{"formula": "ZrVN2", "sg": "P-6", "xc": "DFT (PBEsol)", "bulk elastic modulus [GPa]": 255}
{"formula": "InAl5P3Sb3", "sg": "P3m1", "xc": "DFT (PBEsol)", "bulk elastic modulus [GPa]": 61}
{"formula": "Mg2CdHg4Te7", "sg": "R3m", "xc": "PET-OMat-S+D3(BJ) (machine-learned potential)", "bulk elastic modulus [GPa]": 39}
{"formula": "Hf2InB2", "sg": "Cmmm", "xc": "DFT (PBEsol)", "bulk elastic modulus [GPa]": 125}
{"formula": "Li2Hg2TeSe", "sg": "C2/m", "xc": "PET-MAD-S 1.6 (machine-learned potential)", "bulk elastic modulus [GPa]": 20}
{"formula": "KN3", "sg": "R-3m", "xc": "PET-MAD-S 1.6 (machine-learned potential)", "bulk elastic modulus [GPa]": 18, "measured": "KN3 (I4/mcm): bulk modulus 18.6 GPa (powder, X-ray equation of state)"}
{"formula": "TiTaRu4Al2", "sg": "P4/mmm", "xc": "DFT (PBEsol)", "bulk elastic modulus [GPa]": 243}
{"formula": "Ba3La", "sg": "Cmmm", "xc": "hybrid DFT (HSE06)", "bulk elastic modulus [GPa]": 11}